DFT results

(001)-oriented orthorhombic Cu2GaAlO4 surface (Pnnm, orthorhombic), 7.3 Å film | SevenNet-0 (machine-learned potential) | E_surf 1.00 J/m^2
α-PtO2 (P-3m1, trigonal), isolated sheet, 2 layers | LDA (VWN) | me* 1.08 m_0
Cs2GeCl6, slab cut parallel to the (111) plane, about 11 Å thick, with Li for the outermost Cs | DFT-HSE06 | calculated electronic band gap 3.30 eV
GeSi15 (P3m1), neutral Si vacancy (site 13 of 15), 48-atom cell | DFT-PBEsol | mean outward relaxation of the nearest neighbours around the defect -0.349 Å | max. displacement of host atoms 0.636 Å
monoclinic In6PAs5 (Pm, monoclinic) | HSEsol | calculated maximum gap around the Fermi energy 0.425 eV | calculated HOMO-LUMO gap 0.425 eV
trigonal InGa3Al2P6 (P3m1, trigonal) | DFT-PBE | cell length a 3.934 Å | cell parameter along the c axis 19.46 Å
trigonal SiSe2 (P3121, trigonal) | HSE06@PBE | calculated electronic band gap 2.32 eV [measured: SiSe2 (phase not stated): band gap = 2.4 eV]
hexagonal Ti6BSi2 (P-62m, hexagonal) | DFT (LDA) | electronic density of states near the Fermi level (within about 0.4 eV) 0.733 states/eV per atom
rhombohedral ZrTiNO (R3m, rhombohedral), niobium atom occupying a titanium lattice site (Nb_Ti), 14.3% Nb | DFT-r2SCAN | cell length a 3.153 Å | cell parameter along the c axis 15.39 Å | average distance from the impurity site to the 6 nearest atoms 2.290 Å | relative change in volume per atom 0.739 %
MgO (F-43m), (110) surface, 8.2 Å film | r2SCAN+D4 | electron affinity (EA) 2.38 eV [measured: MgO (Fm-3m): electron affinity = 1 eV]
BaSrZr2O6 (Fm-3m) | DFT-PBE (remark: doubtful) | orientationally averaged effective hole mass (harmonic average) 1.211 m_0
(110)-oriented rock-salt MgS surface (Fm-3m, cubic), 14.6 Å film | DFT-PBEsol | E_surf 1.03 J/m^2
tetragonal Fe (I4/mmm, tetragonal), neutral native iron interstitial (Fe_i), under -1% of biaxial strain in the (001) plane, 32-atom cell | DFT-PBE (remark: doubtful) | electronic density of states near the Fermi level (within about 0.4 eV) 1.282 states/eV per atom | electron spin polarization in an energy window around EF -1.77 % | total spin moment ms of the cell 2.201 Bohr magnetons | largest on-site spin moment 1.904 Bohr magnetons
trigonal TaWSSe3 (P3m1, trigonal), neutral vacant sulfur site (Va_S), 24-atom cell | optB88-vdW (remark: doubtful) | electronic density of states near the Fermi level (within about 0.4 eV) 0.349 states/eV per atom
orthorhombic Ga2Al3P3As2 (Imm2, orthorhombic), neutral gallium-on-aluminum antisite (Ga_Al) (site 2 of 2), 30-atom cell, from the pure elements | MS2 (remark: doubtful: it includes the strain energy of another functional's geometry) | defect formation energy 0.62 eV
monoclinic NbVO5 (Cc, monoclinic), neutral vacant niobium site (Va_Nb), 28-atom cell, from the pure elements | DFT (LDA) (remark: doubtful: it includes the strain energy of another functional's geometry) | defect formation energy 17.87 eV
SnS2, isolated sheet | DFT-PBE | ionisation energy 6.82 eV
monoclinic Si7C6Ge (Cm, monoclinic) | optB88-vdW | electronic density of states near the Fermi level (within about 0.4 eV) 0.069 states/eV per atom
trigonal GaAl2As2Sb (P3m1, trigonal) | DFT-PBEsol | cell length a 4.129 Å | cell parameter along the c axis 10.12 Å | density 4.393 g/cm^3 | mean nearest-neighbour distance 2.492 Å | shortest interatomic distance 2.462 Å
trigonal Hg3Zn3TeS2Se3 (P31m, trigonal) | Stillinger-Weber (force field) | volume 25.2 A^3/atom
monoclinic In6Te2Se3S (Cm, monoclinic), isolated sheet, 2 layers | PET-OMAD-S+D3(BJ) (machine-learned potential) | cleaving energy 0.46 J/m^2
TiNi3-type ThPd3 (P63/mmc) | MACE-MPA-0 (machine-learned potential) | volume 18.7 A^3/atom
(100)-oriented tetragonal SiGe5 surface (I-4m2, tetragonal), 4.0 Å film, hydrogen-capped | MACE-MPA-0 (machine-learned potential) | γ (relative to bulk and molecular H2) 0.227 J/m^2
trigonal CdZnSSe (P3m1, trigonal), neutral vacant selenium site (Va_Se), 36-atom cell | DFT-PBEsol | calculated maximum gap around the Fermi energy 1.402 eV | calculated HOMO-LUMO gap 1.402 eV [measured: Cd0.5Zn0.5S0.5Se0.5 (wurtzite, P63mc): band gap = 2.45 eV (film, 300 K, optical transmission)]